DFT results

With r²SCAN+rVV10, we obtain for Au2SiS4 in C2/m a total magnetic moment per atom of 0.00 μ_B/atom.
Calculations on HfGa4 in P4/mmm with DFT (PBE) yield a total magnetic moment per atom of 0.00 μ_B/atom.
Calculations on (H3O)Na2(HF)(HF2)2F in C2/m with r²SCAN+rVV10 yield a total magnetic moment per atom of 0.00 μ_B/atom.
With r²SCAN+rVV10, we obtain for NaCrBr3 in C2/c a total magnetic moment per atom of 0.00 μ_B/atom.
Calculations on SrCaIrH5 in P4/nmm with r2SCAN meta-GGA yield a total magnetic moment per atom of 0.00 μ_B/atom.
Calculations on KV3O6 in C2/c with r²SCAN+U yield a total magnetic moment per atom of 0.00 μ_B/atom.
With DFT (PBE), we obtain for TbRhPtGe in Pna21 (remark: 4f moments left out) a total magnetic moment per atom of 0.00 μ_B/atom.
With r2SCAN meta-GGA, we obtain for RbAg4Sb2 in R-3m a total magnetic moment per atom of 0.00 μ_B/atom.
Calculations on RuTa2S2 in I4/mmm with DFT (PBE) yield a total magnetic moment per atom of 0.00 μ_B/atom.
With r2SCAN meta-GGA, we obtain for ZrIrBe4 in F-43m a total magnetic moment per atom of 0.00 μ_B/atom.
With r2SCAN meta-GGA, we obtain for EuNbVB6 in P6mm a total magnetic moment per atom of 0.00 μ_B/atom.
Calculations on LuNbO4 in P2/c with r2SCAN meta-GGA yield a total magnetic moment per atom of 0.00 μ_B/atom.
With r2SCAN meta-GGA, we obtain for PtAuSn3Sb3 in P-1 a total magnetic moment per atom of 0.00 μ_B/atom.
With r²SCAN+rVV10, we obtain for KAsTeO6 in Imma a total magnetic moment per atom of 0.00 μ_B/atom.
Calculations on ReOs2 in Pnma with r2SCAN meta-GGA yield a total magnetic moment per atom of 0.00 μ_B/atom.
Calculations on ZrPtSn in P63mc with DFT (PBE) yield a total magnetic moment per atom of 0.00 μ_B/atom.
Calculations on Li3NiFeO5 in C2 with r2SCAN meta-GGA (remark: the magnetic order is undecided) yield a total magnetic moment per atom of 0.00 μ_B/atom.
Calculations on NiFeO3 in R-3 with r²SCAN+U (remark: the magnetic order is undecided) yield a total magnetic moment per atom of 0.40 μ_B/atom.
With r²SCAN+U, we obtain for KCu2MoF6 in P312 a total magnetic moment per atom of 0.00 μ_B/atom.
With r2SCAN meta-GGA, we obtain for PuCuSn in Pnma a total magnetic moment per atom of 0.00 μ_B/atom.
Calculations on MnSb2O6 in P-31m with DFT (PBE) yield a total magnetic moment per atom of 0.00 μ_B/atom. In the lab, MnSb2O6 (P-31m) shows a saturation moment per atom of 0.5444 μB (powder, in a saturating field, 2.4 K, pulsed-field magnetisation up to 25 T).
With r²SCAN+U, we obtain for Na4NiOF4 in P4/nmm a total magnetic moment per atom of 0.00 μ_B/atom.
Calculations on ZnRh2O4 in Fd-3m with DFT (PBE) yield a total magnetic moment per atom of 0.00 μ_B/atom.
With r2SCAN meta-GGA, we obtain for ZrTiRh4Sn2 in P4/mmm a total magnetic moment per atom of 0.00 μ_B/atom.